First-principles data

HfMn [C2/m]
functional: r2SCAN
calculated density: 11.09 g/cc
cohesion energy: 4.88 eV per atom
N(EF): 0.813 per eV per atom

NiGeWO6 [P1]
functional: r²SCAN+U
calculated density: 6.43 g/cc
signed distance to the hull of all other phases (positive above): 129 meV/atom

manganese titanate-II
functional: HSE06
calculated minimum direct band gap: 3.18 eV

In3C2F [P-1]
functional: r2SCAN
formation energy: -0.59 eV per atom

LiTi(CN2)2 [Pbcn]
functional: r2SCAN
shear modulus G: 31 GPa
elastic modulus: 84 GPa

SrTiF6 [P42/mcm]
functional: r2SCAN
V/N: 14.0 Å3/atom

AgZnBSe3 [Pna2_1]
functional: r²SCAN+rVV10
calculated density: 5.78 g/cc
signed distance to the hull of all other phases (positive above): 43 meV/atom
cohesion energy: 3.56 eV per atom

Ca3Ti2VN6 [P21/m], no spin
functional: r2SCAN
calculated density: 3.72 g/cc
cohesion energy: 5.61 eV per atom
N(EF): 0.152 per eV per atom

Tl2SnS2 [Fddd], (011) surface
functional: PBEsol
remark: perhaps lowered by a distortion
surface energy: 0.20 J/m²

TaFe2B4 [Immm]
functional: r2SCAN
formation energy: -0.45 eV per atom

bismuth orthoborate [R-3c]
functional: r²SCAN+rVV10
calculated density: 6.88 g/cc
signed distance to the hull of all other phases (positive above): 27 meV/atom
cohesion energy: 5.46 eV per atom

Li2CuVO4 [Pmn2_1]
functional: r²SCAN+U
magnetic moment: 0.00 μB per atom

rock-salt YN [Fm-3m]
functional: r2SCAN
formation energy: -1.96 eV per atom
measured: formation enthalpy = -299.2 kJ/mol, or -1.551 eV/atom (cubic, 298 K)

ZrCrSi [P-62m], non-spin-polarized
functional: r2SCAN
B0: 174 GPa

MoNi2ZnP3 [P3]
functional: r²SCAN+rVV10
calculated density: 6.58 g/cc
signed distance to the hull of all other phases (positive above): 86 meV/atom
cohesion energy: 4.46 eV per atom
N(EF): 0.30 per eV per atom

SrCo5P3 [Cmcm]
functional: r2SCAN
shear modulus G: 101 GPa
elastic modulus: 253 GPa

BiSiTe3 [R-3]
functional: r²SCAN+rVV10
formation energy: -0.22 eV per atom

Li3Y2InF12 [C2/c], gap: G0W0
functional: the Bethe-Salpeter equation (on r²SCAN's bands, from G0W0's gap)
calculated excitation energy of the lowest bright exciton (using the G0W0 quasiparticle gap): 7.90 eV

molybdenum iron boride [P4/mbm]
functional: r2SCAN
calculated density: 8.50 g/cc
signed distance to the hull of all other phases (positive above): -31 meV/atom
cohesion energy: 6.11 eV per atom
N(EF): 0.38 per eV per atom
measured: density = 8.441 g/cm³

Nb3N [C2/m]
functional: r2SCAN
B0: 221 GPa

CaHf2O5 [P2_1/c]
functional: a learned potential, on a structure that the potential relaxed and DFT didn't
mean atomic volume of the structure optimised with a machine-learned potential and not with DFT: 10.98 Å3/atom
MLIP formation energy (MLIP-relaxed structure, no DFT relaxation): -3.759 eV per atom
energy relative to competing phases from a machine-learning potential, on a geometry optimized with the potential but not with DFT: 47 meV/atom

Ca2FeGaO5 [Ima2]
functional: r2SCAN
V/N: 12.3 Å3/atom
measured: Ca2FeGaO5 (Pnma): volume = 12.31 Å³/atom (diffraction)

FeTiO3F [Cc]
functional: r²SCAN+U
energy of the lowest non-altermagnetic order relative to the lowest altermagnetic order: -0.5 meV per magnetic atom

Ti4Cr2AlSn [Pmmm]
functional: r2SCAN
magnetic moment: 0.00 μB per atom

La9Ni5O19 [Fmm2]
functional: r²SCAN+U
magnetic moment: 0.00 μB per atom

BaSrAlNbO6 [F-43m]
functional: HSE06
calculated VBM–CBM gap: 4.49 eV

Ca2RhO4 [I4/mmm]
functional: r2SCAN
remark: the magnetic order is undecided
magnetic moment: 0.15 μB per atom

ScMn3P3 [R3m]
functional: r²SCAN+rVV10
largest atom-resolved magnetic moment: 4.07 μB
magnetisation μ0M: 0.00 T
absolute spin polarisation at the Fermi level: 0.00 %
energy gain of the FM state over the most stable alternative spin configuration: -197.9 meV per magnetic atom

NiCuSi2 [P-4m2]
functional: r2SCAN
V/N: 13.1 Å3/atom

Nb6GaC4 [Cmcm]
functional: r2SCAN
V/N: 13.0 Å3/atom

BAsF6 [P-1]
functional: r²SCAN+rVV10
V/N: 13.0 Å3/atom

Pd3Hg5Te [P-4m2]
functional: r²SCAN+rVV10
shear modulus G: 20 GPa
elastic modulus: 56 GPa